First-principles data

As1 Br1 Cd2 (space group No. 156) by SevenNet-0 (machine-learned potential) -> single-crystal elastic constant C44 2.54 GPa, Poisson's ratio (Voigt–Reuss–Hill average) 0.351, polycrystalline P-wave velocity 1.902 km s⁻¹, aggregate shear-wave velocity VS 0.912 km s⁻¹, Debye characteristic temperature from elastic data 95.12 K
Fe (space group No. 225) by GGA-PBEsol (remark: doubtful) -> single-crystal elastic constant C44 264.3 GPa, Poisson's ratio (Voigt–Reuss–Hill average) 0.252, polycrystalline P-wave velocity 7.797 km s⁻¹, aggregate shear-wave velocity VS 4.489 km s⁻¹, Debye characteristic temperature from elastic data 692.2 K [experiment: Fe (Im-3m): longitudinal speed of sound = 5.84 km/s; Fe (phase not stated): transverse speed of sound = 3240 m/s (polycrystal, 293 K, isotropic, unbounded solid); Fe (α, bcc, Im-3m): Poisson's ratio = 0.28, Debye temperature = 467 K]
Mo1 Ta1 Ti1 W5 (space group No. 160) by PET-OMat-S (machine-learned potential) -> single-crystal elastic constant C44 91.12 GPa, Poisson's ratio (Voigt–Reuss–Hill average) 0.348, polycrystalline P-wave velocity 4.772 km s⁻¹, aggregate shear-wave velocity VS 2.301 km s⁻¹, Debye characteristic temperature from elastic data 303.8 K
Al2 C1 S1 (space group No. 160) by PET-MAD-S 1.6 (machine-learned potential) -> single-crystal elastic constant C44 50.68 GPa
Co2 Fe2 Ni1 (space group No. 160) by EAM (force field) -> single-crystal elastic constant C44 41.82 GPa, Poisson's ratio (Voigt–Reuss–Hill average) 0.353, polycrystalline P-wave velocity 4.968 km s⁻¹, aggregate shear-wave velocity VS 2.368 km s⁻¹, Debye characteristic temperature from elastic data 353.5 K
rosiaite-type NiSb₂O₆ by SevenNet-0 (machine-learned potential) -> single-crystal elastic constant C44 47.25 GPa, Poisson's ratio (Voigt–Reuss–Hill average) 0.300, polycrystalline P-wave velocity 5.675 km s⁻¹, aggregate shear-wave velocity VS 3.031 km s⁻¹, Debye characteristic temperature from elastic data 442.2 K
Mg1 Sr1 Te2 (space group No. 123) by GGA-PBEsol -> single-crystal elastic constant C44 16.22 GPa, Poisson's ratio (Voigt–Reuss–Hill average) 0.255, polycrystalline P-wave velocity 3.854 km s⁻¹, aggregate shear-wave velocity VS 2.210 km s⁻¹, Debye characteristic temperature from elastic data 231.0 K
Mo1 N3 Ta2 (space group No. 174) by MACE-MPA-0 (machine-learned potential) -> single-crystal elastic constant C44 83.37 GPa, Poisson's ratio (Voigt–Reuss–Hill average) 0.391, polycrystalline P-wave velocity 5.507 km s⁻¹, aggregate shear-wave velocity VS 2.329 km s⁻¹, Debye characteristic temperature from elastic data 353.0 K
Al2 As3 Ga4 P3 (space group No. 115) by SevenNet-0 (machine-learned potential) -> single-crystal elastic constant C44 38.20 GPa, Poisson's ratio (Voigt–Reuss–Hill average) 0.309, Vickers hardness (empirical model) 4.803 GPa, polycrystalline P-wave velocity 5.317 km s⁻¹, aggregate shear-wave velocity VS 2.798 km s⁻¹, Debye characteristic temperature from elastic data 331.6 K
MgCdZnS3 (space group P3m1) by MACE-MPA-0+D3(BJ) (machine-learned potential) -> single-crystal elastic constant C44 14.90 GPa, Poisson's ratio (Voigt–Reuss–Hill average) 0.365, polycrystalline P-wave velocity 4.889 km s⁻¹, aggregate shear-wave velocity VS 2.253 km s⁻¹, Debye characteristic temperature from elastic data 268.3 K
fcc Pd by GGA-PBEsol -> single-crystal elastic constant C44 74.76 GPa [experiment: C44 = 71.2 GPa (0 K, low-temperature limit)]
Mo2Co (space group I4/mcm) by EAM (force field) -> single-crystal elastic constant C44 131.9 GPa, Poisson's ratio (Voigt–Reuss–Hill average) 0.284, polycrystalline P-wave velocity 6.593 km s⁻¹, aggregate shear-wave velocity VS 3.618 km s⁻¹, Debye characteristic temperature from elastic data 494.5 K
Cs1 H2 Rb1 (space group No. 166) by PET-MAD-S 1.6 (machine-learned potential) -> single-crystal elastic constant C44 12.83 GPa, Poisson's ratio (Voigt–Reuss–Hill average) 0.153, polycrystalline P-wave velocity 2.788 km s⁻¹, aggregate shear-wave velocity VS 1.784 km s⁻¹, Debye characteristic temperature from elastic data 189.3 K
C1 W1 Zr1 (space group No. 156) by SevenNet-0 (machine-learned potential) -> single-crystal elastic constant C44 64.80 GPa, Poisson's ratio (Voigt–Reuss–Hill average) 0.374, polycrystalline P-wave velocity 5.535 km s⁻¹, aggregate shear-wave velocity VS 2.483 km s⁻¹, Debye characteristic temperature from elastic data 341.2 K
Ca2Sb (space group I4/mmm) by PET-OMAD-S (machine-learned potential) -> single-crystal elastic constant C44 23.35 GPa, Poisson's ratio (Voigt–Reuss–Hill average) 0.201, polycrystalline P-wave velocity 4.409 km s⁻¹, aggregate shear-wave velocity VS 2.696 km s⁻¹, Debye characteristic temperature from elastic data 283.9 K
wurtzite AlAs (space group No. 186), constrained to the GaAs lattice by CHGNet 0.3.0 (machine-learned potential) -> single-crystal elastic constant C44 18.89 GPa, Poisson's ratio (Voigt–Reuss–Hill average) 0.395, polycrystalline P-wave velocity 4.607 km s⁻¹, aggregate shear-wave velocity VS 1.917 km s⁻¹, Debye characteristic temperature from elastic data 223.9 K [experiment: unstrained AlAs (F-43m): longitudinal speed of sound = 5.7 km/s (approximate, derived from GaAs/AlAs superlattice line frequencies with elastic model, along growth axis, Raman folded acoustic phonons); unstrained AlAs (cubic, F-43m): Debye temperature = 417 K (300 K); unstrained AlAs (zincblende, F-43m): Poisson's ratio = 0.3]
body-centered cubic Mo by GGA-PBE -> single-crystal elastic constant C44 102.6 GPa [experiment: C44 = 109.2 GPa (bcc, 298 K)]
LaZn3C2 (space group P6/mmm) by PET-OMat-S (machine-learned potential) -> single-crystal elastic constant C44 34.46 GPa
Fe3TeO6 (space group R3) by MACE-MPA-0 (machine-learned potential) -> single-crystal elastic constant C44 36.75 GPa, Poisson's ratio (Voigt–Reuss–Hill average) 0.298, polycrystalline P-wave velocity 5.061 km s⁻¹, aggregate shear-wave velocity VS 2.715 km s⁻¹, Debye characteristic temperature from elastic data 395.7 K
BaHfO2F2 (space group R3m) by SevenNet-0 (machine-learned potential) -> single-crystal elastic constant C44 60.82 GPa
PbSiGe2 (space group P-4m2) by GGA-PBE (remark: doubtful: differences from other cells or methods may come from unequal k-meshes, smearings or other settings) -> single-crystal elastic constant C44 35.78 GPa, Poisson's ratio (Voigt–Reuss–Hill average) 0.256, polycrystalline P-wave velocity 3.896 km s⁻¹, aggregate shear-wave velocity VS 2.232 km s⁻¹, Debye characteristic temperature from elastic data 245.4 K
Hg1 Se1 Te1 Zn1 (space group No. 160) by RPBE (remark: doubtful) -> single-crystal elastic constant C44 11.36 GPa, Poisson's ratio (Voigt–Reuss–Hill average) 0.334, polycrystalline P-wave velocity 3.029 km s⁻¹, aggregate shear-wave velocity VS 1.512 km s⁻¹, Debye characteristic temperature from elastic data 159.3 K
Mg1 O6 Re1 Sr2 (space group No. 225) by r²SCAN -> single-crystal elastic constant C44 82.20 GPa, maximum spin magnetic moment on a single atom 0.464 Bohr magnetons
Cd1 Mg1 O3 Zn1 (space group No. 156) by MACE-MPA-0+D3(BJ) (machine-learned potential) -> single-crystal elastic constant C44 20.95 GPa, Poisson's ratio (Voigt–Reuss–Hill average) 0.379, polycrystalline P-wave velocity 5.395 km s⁻¹, aggregate shear-wave velocity VS 2.386 km s⁻¹, Debye characteristic temperature from elastic data 337.2 K
Ce1 Sm1 (space group No. 123) by PET-OMat-S (machine-learned potential) -> single-crystal elastic constant C44 26.72 GPa, Poisson's ratio (Voigt–Reuss–Hill average) 0.216, polycrystalline P-wave velocity 2.721 km s⁻¹, aggregate shear-wave velocity VS 1.638 km s⁻¹, Debye characteristic temperature from elastic data 170.5 K
Ge2 Ni3 Si1 Ti3 (space group No. 189) by PET-OMat-S (machine-learned potential) -> single-crystal elastic constant C44 107.5 GPa
Co1 Ni9 Pt2 (space group No. 123) by PET-OMat-S (machine-learned potential) -> single-crystal elastic constant C44 121.4 GPa
C1 Ge1 Sn2 (space group No. 115) by PET-MAD-S 1.6 (machine-learned potential) -> single-crystal elastic constant C44 45.36 GPa, Poisson's ratio (Voigt–Reuss–Hill average) 0.300, Vickers hardness (empirical model) 5.560 GPa, polycrystalline P-wave velocity 4.580 km s⁻¹, aggregate shear-wave velocity VS 2.448 km s⁻¹, Debye characteristic temperature from elastic data 291.6 K
P1 Ta1 (space group No. 187) by PET-OMat-S (machine-learned potential) -> single-crystal elastic constant C44 192.6 GPa
CrMoO6 (space group P4/mmm) by PET-OMAD-S (machine-learned potential) -> single-crystal elastic constant C44 69.54 GPa
body-centered cubic V by GGA-PBEsol -> single-crystal elastic constant C44 21.56 GPa, Poisson's ratio (Voigt–Reuss–Hill average) 0.416, polycrystalline P-wave velocity 6.127 km s⁻¹, aggregate shear-wave velocity VS 2.325 km s⁻¹, Debye characteristic temperature from elastic data 334.4 K [experiment: C44 = 43 GPa (single crystal, 300 K), Poisson's ratio = 0.3617 (cubic, 298 K), longitudinal speed of sound = 6.02 km/s, transverse speed of sound = 2774 m/s, or 2.774 km/s (293 K), Debye temperature = 390 K (bcc, 298 K, calorimetric)]
NaPdPSe4 (space group I4/mcm) by PET-OMAD-S (machine-learned potential) -> single-crystal elastic constant C44 5.39 GPa